{"formula": "LiGe2As2", "sg": "R-3m, no. 166", "xc": "rev-vdW-DF2", "atomic volume [Å³/atom]": 20.2}
{"formula": "CdTa2C", "sg": "P63/mmc, no. 194", "xc": "r2SCAN", "atomic volume [Å³/atom]": 15.5}
{"formula": "V3Ni2Ag5O12", "sg": "C2, no. 5", "xc": "r²SCAN+U", "atomic volume [Å³/atom]": 13.9}
{"formula": "Al3Ni2Mn", "sg": "P4/mmm, no. 123", "xc": "r2SCAN", "atomic volume [Å³/atom]": 12.4}
{"formula": "ordered Hg0.5Zn0.5Te", "sg": "Pna21, no. 33", "xc": "r2SCAN", "atomic volume [Å³/atom]": 31.8}
{"formula": "Tm4Ba3O9", "sg": "R32, no. 155", "xc": "HSE06", "atomic volume [Å³/atom]": 16.3, "measured": "Tm4Ba3O9 (R3): volume = 16.51 Å³/atom (diffraction)"}
{"formula": "ordered Sr0.5Ca0.5NiH3", "sg": "Fm-3m, no. 225", "xc": "r2SCAN", "atomic volume [Å³/atom]": 9.2}
{"formula": "AlReO4", "sg": "I-4m2", "xc": "r2SCAN", "atomic volume [Å³/atom]": 11.1}
{"formula": "ZrSc11O16", "sg": "I4/mmm, no. 139", "xc": "r2SCAN", "atomic volume [Å³/atom]": 11.6}
{"formula": "NiPaC2", "sg": "P4/nmm, no. 129", "xc": "r2SCAN", "atomic volume [Å³/atom]": 11.6}
{"formula": "Cs2SnBrCl5", "sg": "I4mm", "xc": "r2SCAN", "atomic volume [Å³/atom]": 32.9}
{"formula": "zinc-blende BeTe", "xc": "r2SCAN", "atomic volume [Å³/atom]": 22.7}
{"formula": "PtPdAg2S4", "sg": "Cmmm, no. 65", "xc": "r2SCAN", "atomic volume [Å³/atom]": 20.4}
{"formula": "Ru3Ti3AsP2", "sg": "P3, no. 143", "xc": "r²SCAN+rVV10", "atomic volume [Å³/atom]": 14.0}
{"formula": "Pt4BeS5", "sg": "I-4m2, no. 119", "xc": "r2SCAN", "atomic volume [Å³/atom]": 17.8}
{"formula": "CdTeSe", "sg": "P213", "xc": "r2SCAN", "atomic volume [Å³/atom]": 28.0}
{"formula": "B5CN4", "sg": "I-4m2, no. 119", "xc": "r2SCAN", "atomic volume [Å³/atom]": 6.0}
{"formula": "Cu2O", "sg": "P6422", "xc": "r2SCAN", "atomic volume [Å³/atom]": 12.1, "measured": "Cu2O (Pn-3m): volume = 12.96 Å³/atom (diffraction)"}
{"formula": "BeGeN2", "sg": "Pmc21, no. 26", "xc": "r2SCAN", "atomic volume [Å³/atom]": 9.2}
{"formula": "Zn2MgSe2S", "sg": "P3m1, no. 156", "xc": "r2SCAN", "atomic volume [Å³/atom]": 22.8}
{"formula": "litharge (PbO)", "xc": "optB86b-vdW", "atomic volume [Å³/atom]": 20.3, "measured": "volume = 19.88 Å³/atom (300 K, diffraction)"}
{"formula": "ScTeBr", "sg": "Pmmn, no. 59", "xc": "rev-vdW-DF2", "atomic volume [Å³/atom]": 30.1}
{"formula": "Mn2Zn2GeO8", "sg": "C2/m, no. 12", "xc": "r2SCAN", "atomic volume [Å³/atom]": 10.4}
{"formula": "TiCu2Se3", "sg": "C2/m, no. 12", "xc": "HSE06", "atomic volume [Å³/atom]": 19.7}
{"formula": "Ni5Be3GeSi", "sg": "R3m", "xc": "r2SCAN", "atomic volume [Å³/atom]": 9.9}
{"formula": "ScY2Rb3Se6", "sg": "C2/m, no. 12", "xc": "r2SCAN", "atomic volume [Å³/atom]": 29.7}
{"formula": "InSiSe", "sg": "R-3m, no. 166", "xc": "r2SCAN", "atomic volume [Å³/atom]": 27.1}
{"formula": "MgPtSn", "sg": "F-43m", "xc": "PBEsol", "atomic volume [Å³/atom]": 20.6}
{"formula": "ordered Ga0.5Al0.5Sb", "sg": "I-42d, no. 122", "xc": "r²SCAN+rVV10", "atomic volume [Å³/atom]": 28.8}
{"formula": "VDy2LiO6", "sg": "Pm, no. 6", "xc": "r2SCAN", "atomic volume [Å³/atom]": 12.7}
{"formula": "BiSbO3", "sg": "R3c, no. 161", "xc": "HSE06", "atomic volume [Å³/atom]": 17.2}
{"formula": "LiY2MgSn2Bi2", "sg": "P-4m2", "xc": "r²SCAN+rVV10", "atomic volume [Å³/atom]": 25.8}